Task: estimate the GGA-PBEsol result for Bi2CaN2Sr5 [#139].
Answer: formation energy per atom -0.97 eV/atom

Q: What does PET-OMAD-S (machine-learned potential) give for SrPbW2O8 [I-4]?
A: The S-wave velocity of the polycrystalline material is 1.880 km s⁻¹ and the θ_D from the mean sound velocity is 256.7 K.

Task: estimate the GGA-PBEsol result for B2 IrSc.
Answer: formation energy per atom -1.02 eV/atom
When it is measured, the formation enthalpy is -180 kJ/mol, or -0.93 eV per atom (give or take 0.031, by direct synthesis calorimetry).

Q: What does r²SCAN give for GeSi3 [P3m1]?
A: The volume per atom is 20.7 Å3/atom.